Calculated properties

Crystal; Symmetry; Case; experiment; Method; Remark; Result
intermetallic Co2Au3; R-3m, no. 166; -; -; EAM (force field); without LO-TO splitting; ω_max(Γ) 215 cm⁻¹
NbO6Pb2Sb; P4/mmm, no. 123; -; -; MACE-MPA-0 (machine-learned potential); -; ΔHf -1.68 eV atom⁻¹
lead titanium tin oxide Pb2TiSnO6; I4/m, no. 87; -; -; PBEsol; -; theoretical minimum direct band gap 2.286 eV
intermetallic Fe13Sn3; Pm-3m, no. 221; on the lattice of Fe13Ge3; -; PBEsol; -; "electronic DOS in a window of about ±0.4 eV centered on the Fermi energy 0.924 states/eV per atom; degree of spin polarisation around EF -3.54 %; maximum spin magnetic moment on a single atom 2.462 Bohr magnetons"
barium hafnium nitride BaHfN2; R3m, no. 160; +1.2% biaxial strain in the (0001) plane; -; LDA; -; "strain energy 3.445 meV atom⁻¹; avg. in-plane stress (+ = tension) 2.397 GPa"
scandium bismuth iron oxide ScBi2FeO6; C2/m, no. 12; -; -; PBEsol; -; "density 8.055 g cm⁻³; mean nearest-neighbor separation 2.003 Å; lattice parameter along the a axis 5.957 Å; lattice parameter b 5.502 Å; cell length c 7.735 Å; conventional unit-cell parameter β 91.14 °"
tungsten sulfide WS2; -; 2D form; -; revPBE; -; mean 2D Young's modulus 134.9 N/m
Ag2As2CuHgS6; P1, no. 1; -; -; PBEsol; -; V/N 19.9 A^3/atom
Ge4SSe3; Pm, no. 6; -; -; r²SCAN; -; hole effective mass (harmonic mean over directions) 0.653 mₑ
MgGeN2; P3m1; -; -; PET-OMat-S+D3(BJ) (machine-learned potential); -; ΔHf -0.54 eV atom⁻¹
vanadium niobium oxide VNbO4; I-4m2, no. 119; -; -; SCAN; doubtful: it includes the strain energy of another functional's geometry; total energy with respect to the Pc structure 37.58 meV atom⁻¹
strontium copper vanadium fluoride Sr2Cu2VF12; P-1, no. 2; -; -; PBE+U; -; ΔHf -3.04 eV atom⁻¹
SiGe; I-4m2; -; -; PBE; -; V/N 22.5 A^3/atom
CaPd2P2; I4/mmm; +3% biaxial strain in the (001) plane; -; r²SCAN; without LO-TO splitting; ω_max(Γ) 441 cm⁻¹
niobium telluride NbTe4; P4/mcc, no. 124; -; a = 6.494 Å (powder X-ray diffraction); PBEsol; -; "lattice parameter along the a axis 6.497 Å; cell length c 6.770 Å; density 7.012 g cm⁻³; mean nearest-neighbor separation 2.867 Å"
CoCdO3; C2/c; -; -; SevenNet-l3i5 (machine-learned potential); -; lowest q = 0 optical phonon frequency ν_opt (minus sign if imaginary) 45.73 cm⁻¹
HfZrO4; Pmmn; -; -; PBEsol; -; "lattice parameter along the a axis 3.569 Å; lattice parameter b 3.569 Å; cell length c 10.31 Å; density 8.440 g cm⁻³; mean nearest-neighbor separation 2.067 Å"
sodium silver telluride NaAgTe; P4/nmm, no. 129; -; -; PBE; -; electron effective mass m* 0.08 mₑ
cubic Br6Rb2Sn; -; at 4 GPa; -; LAK; -; V/N 29.6 A^3/atom
indium scandium oxide InScO3; P6_3/mmc, no. 194; on the lattice of InAlO3; -; r²SCANh; -; theoretical minimum direct band gap 4.735 eV
molybdenum sulfide MoS2; -; 2D form, on the lattice of MoSe2; -; HSE06; -; theoretical VBM–CBM gap 1.22 eV
silver yttrium selenide AgYSe2; P3m1, no. 156; -; -; PBE; -; electron effective mass m* 0.16 mₑ
tungsten sulfide WS3; P4/nmm, no. 129; at 3 GPa; -; rev-vdW-DF2; -; V/N 26.2 A^3/atom
Cs2CdSnBr5Cl; Amm2; at 2 GPa; -; SevenNet-0 (machine-learned potential); -; V/N 34.6 A^3/atom